Simulation summary

Crystal & Symmetry & Case & Theory & Volume [Å³ per atom] & experiment \\
\hline
antiperovskite La3AlN & Pm-3m & - & GGA-PBEsol & 25.4 & - \\
AgCu2Al & P-6m2 & - & PET-OMat-S (machine-learned potential) & 16.4 & - \\
ordered Sr0.25Ca0.75S & Pm-3m, #221 & - & GGA-PBEsol & 23.5 & - \\
Cr (elemental chromium) & Im-3m, #229 & at 2 GPa & PET-OMAD-S (machine-learned potential) & 11.0 & Cr (Im-3m) at ambient pressure: volume 11.99 Å³/atom (diffraction) \\